## rhombohedral LaTi4Pd2 in R-3m
r2SCAN results
crystallographic density Dx: 6.44 g/cc
energy relative to competing phases: 124 meV/atom
cohesive energy (E_coh): 4.72 eV/atom
electronic density of states at the Fermi level N(EF): 0.86 per eV per atom

## orthorhombic Be2CON2 in Pmn21
r2SCAN results
crystallographic density Dx: 2.84 g/cc
energy relative to competing phases: 22 meV/atom
cohesive energy (E_coh): 5.97 eV/atom

## tetragonal CrNb11O12 in I4/mmm
r2SCAN results
crystallographic density Dx: 7.11 g/cc
energy relative to competing phases: 26 meV/atom
cohesive energy (E_coh): 6.69 eV/atom
electronic density of states at the Fermi level N(EF): 0.30 per eV per atom

## rhombohedral TaNbGe2As6 in R-3m
r2SCAN+rVV10 results
crystallographic density Dx: 6.55 g/cc
energy relative to competing phases: 285 meV/atom
cohesive energy (E_coh): 4.26 eV/atom
electronic density of states at the Fermi level N(EF): 0.47 per eV per atom

## CaScTe2 in P63/mmc
r2SCAN+rVV10 results
crystallographic density Dx: 4.97 g/cc
energy relative to competing phases: 130 meV/atom
cohesive energy (E_coh): 4.37 eV/atom
electronic density of states at the Fermi level N(EF): 0.32 per eV per atom

## tetragonal Ta3Sb4 in I4/mmm
r2SCAN+rVV10 results
crystallographic density Dx: 10.12 g/cc
energy relative to competing phases: 220 meV/atom
cohesive energy (E_coh): 5.16 eV/atom
electronic density of states at the Fermi level N(EF): 0.33 per eV per atom

## YTl2O in P4/nmm
r2SCAN results
crystallographic density Dx: 9.61 g/cc
cohesive energy (E_coh): 4.47 eV/atom
electronic density of states at the Fermi level N(EF): 0.277 per eV per atom

## tetragonal WCuSi in P4/nmm
r2SCAN results
crystallographic density Dx: 11.46 g/cc
energy relative to competing phases: 53 meV/atom
cohesive energy (E_coh): 5.61 eV/atom
electronic density of states at the Fermi level N(EF): 0.25 per eV per atom

## monoclinic GaMoO4 in P21/c
r2SCAN+U results
crystallographic density Dx: 5.98 g/cc
energy relative to competing phases: 47 meV/atom

## zinc-blende BP in F-43m
r2SCAN+rVV10 results
crystallographic density Dx: 2.98 g/cc
energy relative to competing phases: -305 meV/atom
cohesive energy (E_coh): 5.42 eV/atom
expt.: density = 2.9 g/cm³ (cubic, 298 K), cohesive energy = 5.14 eV per atom (with the zero-point energy taken out)

## Na3TbHfO5 in P-1
r2SCAN results
crystallographic density Dx: 6.22 g/cc
energy relative to competing phases: 21 meV/atom

## tetragonal ScIn3S6 in I41md
r2SCAN+rVV10 results
crystallographic density Dx: 4.13 g/cc
cohesive energy (E_coh): 4.17 eV/atom

## monoclinic Sr2CoTeSe5 in P21
r2SCAN results
crystallographic density Dx: 4.95 g/cc
energy relative to competing phases: 66 meV/atom
cohesive energy (E_coh): 3.69 eV/atom
electronic density of states at the Fermi level N(EF): 0.16 per eV per atom

## AuGeNbO5 in P3
r2SCAN results
crystallographic density Dx: 7.66 g/cc
energy relative to competing phases: 86 meV/atom
cohesive energy (E_coh): 5.37 eV/atom

## cubic NbBe12 in Fm-3c
r2SCAN results
crystallographic density Dx: 2.90 g/cc
energy relative to competing phases: 104 meV/atom
cohesive energy (E_coh): 4.06 eV/atom
electronic density of states at the Fermi level N(EF): 0.27 per eV per atom
expt.: NbBe12 (I4/mmm): density = 2.91 g/cm³ (polycrystal, pressed sample, 100% dense)

## monoclinic BaNiTe3 in C2/m
r2SCAN results
crystallographic density Dx: 6.19 g/cc
energy relative to competing phases: 58 meV/atom
cohesive energy (E_coh): 3.63 eV/atom
electronic density of states at the Fermi level N(EF): 0.27 per eV per atom